DFT results

* AlB3N4 (space group #8): DFT-LDA (remark: doubtful) hole effective mass (harmonic mean over directions) 1.522 m_e
* TaP (space group Cmcm), +2% biaxial strain in the (001) plane: WC computed electronic band gap 0.0 eV; vs expt.: unstrained TaP (I41md): band gap = 0 eV (metallic, no gap)
* RbNa5As2 (rubidium sodium arsenide) (space group #71): DFT-LDA formation energy -0.4 eV per atom
* C4H8N2O2Se (space group #2), external pressure of 3 GPa: HSE06+D3 cell volume per atom 8 Å³/atom
* TlIF6 (space group #166): r2SCAN meta-GGA electron effective mass m* 1.35 m_e
* LaClAt2 (space group #160): N12-SX computed minimum direct energy gap 2.978 eV, hole effective mass (harmonic mean over directions) 0.527 m_e
* Rb2Ag2ZrSe4 (rubidium silver zirconium selenide) (space group #21), external pressure of 4 GPa: GGA-PBEsol hole effective mass (harmonic mean over directions) 0.740 m_e, median optical transition energy 4.677 eV
* SrCaNb2O6 (space group Pmn21): r2SCAN meta-GGA formation energy -3.1 eV per atom
* SnGeSTe (space group Pm), +3% uniaxial strain along [010], other dimensions held: r²SCAN+rVV10 electron effective mass m* 0.26 m_e
* intermetallic Ni7Cu2 (space group #162): DFT-LDA (remark: doubtful: it includes the strain energy of another functional's geometry) formation energy 0.0 eV per atom
* intermetallic Ta4Ga3Al (space group #25), under uniaxial strain of +0.5% in the [001] direction: HISS+SOC DOS within ~0.2 eV of E_F 0.147 states/eV per atom, ΔE vs. the undeformed cell 0.374 meV/atom, uniaxial tensile stress (negative in compression) 1.246 GPa
* Sn3Ge3SeS3Te2 (space group #1), P1-type order, 50% pairs of dissimilar atoms: GGA-PBEsol formation energy -0.3 eV per atom
* intermetallic Li2ThBi2 (space group #164), external pressure of 2 GPa: HSE06 hybrid DFT computed minimum direct energy gap 1.228 eV, hole effective mass (harmonic mean over directions) 0.217 m_e
* C12H14N4O2 (space group #14), external pressure of 3 GPa: HLE16 computed electronic band gap 3.2 eV
* In2S3 (indium sulfide) (space group #11): HSE06 hybrid DFT computed electronic band gap 2.1 eV; vs expt.: In2S3 (beta, tetragonal, I41/amd): band gap = 2.0 eV (single crystal, optical absorption)
* rock-salt NaF (space group #225), +1.6% equibiaxial strain in (001), other strain components zero: HSE06@PBE computed minimum direct energy gap 8.312 eV; vs expt.: unstrained NaF (Fm-3m): band gap = 11.5 eV (approximate)